Calculations on rock-salt CdTe in Fm-3m (-1.5% biaxial strain in the (001) plane) with DFT-r2SCAN yield a cell volume per atom of 28 Å3/atom. Experimentally, unstrained CdTe (F-43m) has a volume of 34.01 Å³/atom (diffraction).
Calculations on TlNb2VO8 in #15 with PBE+U yield a formation energy of -2.5 eV/atom.
With DFT-PBEsol, we obtain for TaNb2P3 in C2 a crystal density of 8.194 g/cm^3, an average nearest-neighbor distance ⟨dNN⟩ of 2.515 Å, a unit cell dimension a of 4.692 Å, a unit-cell edge length b of 11.28 Å, a cell parameter along the c axis of 7.412 Å and a conventional-cell β of 108.3 degrees.
Calculations on Ge6SSe2Te3 in C2/m with vdW-DF-cx yield a cell volume per atom of 24 Å3/atom.
Calculations on GeSi3 in P-4m2 (+1.2% biaxial strain in the (100) plane) with DFT-HSE06 yield a theoretical direct gap Eg,dir of 1.147 eV.
Calculations on ordered Mg2Ge0.5Si0.5O4 in #156 with DFT-PBE yield an orientationally averaged effective hole mass (harmonic average) of 3.502 mₑ.
Calculations on Ta4Ru2C3N3 in P-62m with DFT-PBEsol (remark: doubtful) yield a DOS near EF (about ±0.4 eV) of 0.549 states/eV per atom.
Calculations on antifluorite dipotassium selenide (+1.5% biaxial strain in the (001) plane) with SevenNet-0 (machine-learned potential) yield a ΔE vs. the undeformed cell of 1.692 meV/atom and a mean biaxial stress (tension positive) of 0.463 GPa.
Calculations on ordered Cd0.5Zn0.5Se0.5Te0.5 in #160 with DFT-PBEsol yield a crystal density of 5.687 g/cm^3, an average nearest-neighbor distance ⟨dNN⟩ of 2.537 Å, a unit cell dimension a of 4.300 Å, a cell parameter along the c axis of 21.02 Å and an average of the 4 shortest interatomic distances from the Cd site of 2.681 Å.
Calculations on PbGe2SiO8 in Pmmm (on the lattice of SnGe2SiO8) with DFT-HSE06 yield a theoretical band gap Eg of 2.3 eV.
Calculations on CsRbCrO3 in #64 with PBE+U yield a cell volume per atom of 21 Å3/atom.
Calculations on ordered Bi2Se1.5Te1.5 in #8 with PBE+D3(BJ) yield a unit cell dimension a of 15.21 Å, a unit-cell edge length b of 4.182 Å, a cell parameter along the c axis of 9.469 Å, a crystal density of 8.042 g/cm^3, an average nearest-neighbor distance ⟨dNN⟩ of 2.884 Å and a conventional-cell β of 93.87 degrees.
Calculations on cubic gallium mononitride (at 1.5 GPa) with DFT-PBE yield a unit cell dimension a of 4.536 Å, a crystal density of 5.959 g/cm^3, an average nearest-neighbor distance ⟨dNN⟩ of 1.964 Å, a smallest first-neighbour distance of gallium of 1.964 Å, a distance from Ga to its farthest first-shell neighbor of 1.964 Å and a relative volume change of -0.865 %. In experiments on GaN (cubic, F-43m) at ambient pressure, a = 4.5 Å. In experiments on GaN (zincblende, F-43m) at ambient pressure, the density is 6.095 g/cm³.
Calculations on V3Co2NiSi3 in #156 with MACE-MPA-0 (machine-learned potential) yield a formation energy of -0.2 eV/atom.
Calculations on HfWSbP in Imm2 (-2.4% biaxial strain in the (001) plane) with DFT-PBE yield a distance from Sb to its farthest first-shell neighbor of 2.890 Å and a strain along the (001) plane normal of 2.637 %.
With DFT-r2SCAN, we obtain for TiTaC2 in #12 (+0.75% uniaxial strain along [001]) a cell volume per atom of 11 Å3/atom.
Calculations on Lu2GaScO6 in #187 with DFT-PBEsol (remark: doubtful: it includes the strain energy of another functional's geometry) yield a formation energy of -3.1 eV/atom.
Calculations on ordered PbHf0.5Ti0.5O3 in #123 with SevenNet-0 (machine-learned potential) (remark: without LO-TO splitting) yield a highest optical phonon frequency at Γ of 715 cm^-1.
Calculations on Zn2NiO3 in #164 (on the lattice of Mn2NiO3) with HSEsol yield a largest on-site spin moment of 1.710 Bohr magnetons.
With DFT-PBE, we obtain for a 2D sheet of B2PN (+1.6% uniaxial strain along a shortest lattice vector) a unit cell dimension a of 2.879 Å, a unit-cell edge length b of 5.035 Å, an average nearest-neighbor distance ⟨dNN⟩ of 1.571 Å, a geometric thickness (center to center of the outermost atoms) of 0.000 Å, a smallest first-neighbour distance of nitrogen of 1.457 Å and a distance from N to its farthest first-shell neighbor of 1.576 Å.
Calculations on Mg2Cu in Fddd (-1% uniaxial strain along [010]) with PET-OMat-S (machine-learned potential) yield a cell volume per atom of 18 Å3/atom. In experiments on unstrained Mg2Cu (Fddd), the volume is 18.22 Å³/atom (diffraction).
With PBE0@PBE, we obtain for ordered Ga1.5Al0.5O3 in #146 (-1% biaxial strain in the (0001) plane) a theoretical direct gap Eg,dir of 5.686 eV. Experimentally, Ga1.5Al0.5O3 (alloy, monoclinic beta, C2/m) has a band gap of 5.15 eV (film, XPS energy loss onset).
Calculations on Mo3ReS8 in Pmm2 with GFN1-xTB (tight binding) (remark: doubtful: it relaxed to a cell whose proportions differ from the given one's by over 8%) yield a DOS near EF (about ±0.4 eV) of 0.229 states/eV per atom.
With DFT-PBEsol, we obtain for titanium orthosilicate in #65 (-0.75% biaxial strain in the (010) plane) (remark: doubtful) a direction-averaged optical dielectric constant of 5.720.